Computed values

## ordered PbHf0.5Ti0.5O3 (space group I4mm)
r2SCAN results
formation energy per atom: -2.71 eV atom⁻¹

## NiRuNbSi2 (space group I-4m2)
SCAN results
remark: doubtful: it includes the strain energy of another functional's geometry
formation energy per atom: -0.53 eV atom⁻¹

## NbSi6C7 (space group R3m)
PBE results
density of states within about 0.4 eV of the Fermi energy: 0.178 states/eV per atom

## MgO (space group Fm-3m)
LDA results
calculated bandgap energy: 5.02 eV
lab value: band gap 7.8 eV

## SnPbRb2F6 (space group P4/mmm), cell parameters taken from Cs2PbSnF6
PBEsol results
directionally averaged hole effective mass (harmonic mean): 0.277 m_e

## As2GaAlN4 (space group P3m1)
r2SCAN results
remark: without LO-TO splitting
maximum zone-center phonon frequency (no LO-TO splitting): 857 cm-1

## Ir2Pt2GeSi3 (space group Pm)
PBEsol results
formation energy per atom: -0.71 eV atom⁻¹

## InSb3Te6 (space group Cm), strained +1.8% in shear between [001] and [010]
r2SCAN+D3(BJ) results
strain energy per atom: 0.682 meV atom⁻¹
shearing stress: 0.375 GPa

## ordered Si0.25Ge1.75Mo (space group Pm), +1.5% (001) biaxial strain
PET-OMAD-S (machine-learned potential) results
strain energy per atom: 7.317 meV atom⁻¹
mean in-plane stress σ_∥ (positive = tensile): 4.985 GPa

## MoZrN2 (space group P-3m1), (0001) plane strained biaxially by +1.5%, remaining dimensions unchanged
PBE results
strain energy per atom: 9.017 meV atom⁻¹
mean in-plane stress σ_∥ (positive = tensile): 8.310 GPa

## δ′-niobium mononitride (space group P63/mmc)
PBE results
lattice constant a: 2.983 Å
unit-cell parameter c: 5.564 Å
density ρ: 8.283 g/cm^3
⟨d_NN⟩: 2.214 Å
smallest first-neighbour distance of nitrogen: 2.214 Å
longest N–X distance (X = first-shell neighbor): 2.214 Å
lab value: a = 2.968, c = 5.535 Å (δ (NbN II), hexagonal, X-ray powder diffraction); NbN (fcc, Fm-3m): density 8.4 g/cm³ (298 K)

## Ru5Nb2Ta2Ti (space group P4/mmm)
PBEsol results
density of states within about 0.2 eV of the Fermi energy: 0.890 states/eV per atom